First-principles data

With DFT-PBEsol, we obtain for tetragonal Rh-Au-Al compound Rh3AuAl4 (P4/mmm, no. 123) a density of electronic states g(E) within roughly 0.2 eV on either side of the Fermi level of 0.267 states/eV per atom, a Voigt–Reuss–Hill shear modulus of 79.28 GPa, an E_Hill of 208.6 GPa, an elastic stiffness coefficient c11 of 301.8 GPa, an elastic stiffness coefficient c12 of 132.3 GPa and an elastic stiffness coefficient c13 of 149.7 GPa.
Calculations on orthorhombic calcium cobalt silver germanide (CaCoAgGe2) (F222, no. 22) with DFT (LDA) yield a density of electronic states g(E) within roughly 0.4 eV on either side of the Fermi level of 0.746 states/eV per atom, a spin polarisation in the vicinity of the Fermi level of -17.97 % and a maximum spin magnetic moment on a single atom of 0.623 Bohr magnetons.
With DFT-PBEsol, we obtain for cubic Hf-Ta-Nb-Ir compound HfTaNbIr (F-43m, no. 216) an elastic stiffness coefficient c44 of 78.46 GPa, a Drude plasma energy ħω_p averaged over directions of 4.946 eV, an orientationally averaged ρλ figure of merit of 10.03 10⁻¹⁶ Ω m², an isotropic Poisson ratio (VRH) of 0.324, a longitudinal wave speed cL in a polycrystal of 4.605 km s⁻¹ and a transverse wave speed cT in a polycrystalline solid of 2.351 km s⁻¹.
Calculations on rhombohedral Zr-V-Fe compound Zr2VFe3 (R-3m, no. 166) (pressurized to 16 GPa) with DFT-PBEsol yield a net magnetic moment μ of 0.21 μB/atom.
Calculations on orthorhombic Pd4SiGe3 (Pmm2, no. 25) with SevenNet-l3i5 (machine-learned potential) (remark: without LO-TO splitting) yield a maximum zone-center phonon frequency (no LO-TO splitting) of 314 1/cm.
With MS-PBEl, we obtain for cubic V-Mo compound V3Mo (Fm-3m, no. 225) a density of electronic states g(E) within roughly 0.4 eV on either side of the Fermi level of 1.411 states/eV per atom and a mixing energy relative to Mo and V in the Im-3m structure of -72.92 meV/atom.
Calculations on tetragonal Au-Cd compound AuCd (P4/mmm, no. 123) with HSE03+SOC yield a volume of 18.9 Å3/atom. Measurements on AuCd (Pm-3m) find a volume of 18.30 Å³/atom (diffraction).
Calculations on tetragonal zinc yttrium scandium nitride (ZnY2ScN) (P4/mmm, no. 123) with DFT (r2SCAN) yield an E_f of -0.99 eV/atom.
With DFT (r2SCAN), we obtain for monoclinic Nb-Hf compound Nb5Hf (C2/m, no. 12) (-1.5% [100] uniaxial strain) a density of electronic states g(E) within roughly 0.2 eV on either side of the Fermi level of 1.385 states/eV per atom.
With SevenNet-0 (machine-learned potential), we obtain for tetragonal Mn-Pt-Co-Ni compound MnPtCoNi5 (P4/mmm, no. 123) an elastic stiffness coefficient c44 of 90.31 GPa, an isotropic Poisson ratio (VRH) of 0.360, a longitudinal wave speed cL in a polycrystal of 5.243 km s⁻¹, a transverse wave speed cT in a polycrystalline solid of 2.449 km s⁻¹ and a Debye temperature (elastic) of 360.8 K.
With DFT-PBEsol, we obtain for K2PbHfTe4 (P2/m) an E_f of -0.81 eV/atom.
With DFT-PBEsol, we obtain for hexagonal zinc copper phosphide (ZnCuP) (P-62m, no. 189) a lowest zone-center optical phonon frequency (negative if imaginary) of 38.72 1/cm.
With DFT-PBEsol, we obtain for CsAu2F3 (Immm) (on the lattice of CsAg2F3) a density of electronic states g(E) within roughly 0.2 eV on either side of the Fermi level of 0.319 states/eV per atom.
With r²SCAN+D3(BJ)-ATM, we obtain for orthorhombic GaAl2Ag3Sc3Li3 (Imm2, no. 44) ((001)-plane biaxial strain: +1%, cell clamped out of plane) a strain-induced change in total energy of 1.891 meV/atom and an average in-plane stress (tensile positive) of 1.794 GPa.
Calculations on monoclinic Ga2Fr2P2O (C2/m, no. 12) with DFT-PBEsol yield a bulk modulus of 32 GPa.
With SCAN+rVV10, we obtain for YSc3C2Se2 (P3m1) (on the lattice of YSc3C2S2) a density of electronic states g(E) within roughly 0.2 eV on either side of the Fermi level of 0.064 states/eV per atom.